Benchmark for Mg2CeSi2 (P4/mmm)

Lattice constant c: experiment: 5.765 Å (diffraction) | calculated: PBEsol 5.786 Å
Volume: experiment: 20.83 Å³/atom (diffraction) | calculated: PBEsol 20.11 Å³/atom; r2SCAN 20.93 Å³/atom; PBE 20.79 Å³/atom; SOGGA 19.89 Å³/atom; SevenNet-0 (machine-learned potential) 20.78 Å³/atom
Lattice constant a: experiment: 4.25 Å (diffraction) | calculated: PBEsol 4.165 Å